First-principles data

With DFT (PBEsol), we obtain for hexagonal ScGaIn2O6 in P-6m2 (m/n superlattice, m = 1, n = 1) (remark: doubtful) a harmonic mean of the directional hole effective masses of 1.681 m_0.

With r2SCAN meta-GGA, we obtain for wurtzite ZnSe in P6_3mc an effective mass of electrons of 0.13 m_0. Experimentally, ZnSe (F-43m) has an electron mass of 0.17 m_e.

Calculations on a sheet of GeBi2Te4 with DFT-LDA yield a calculated bandgap of 0.9 eV.

With DFT-LDA, we obtain for a sheet of GeSe2 (bilayer, 180° twist, Se above subsurface Se) a work function Φ of 5.8 eV.

With DFT-LDA, we obtain for a sheet of SnSb2Te4 (untwisted bilayer, Te over a subsurface Te site of the other layer) an ionization energy of 5.0 eV.

Calculations on a sheet of InS with DFT-LDA yield an ionization energy of 6.6 eV.

With DFT (PBEsol), we obtain for trigonal CoNiAs2 in P-3m1 an electronic DOS in a window of about ±0.4 eV centered on the Fermi energy of 0.687 states/eV per atom.

With PET-OMat-S+D3(BJ) (machine-learned potential), we obtain for a sheet of InGaSSe a ΔEf of -0.5 eV atom⁻¹.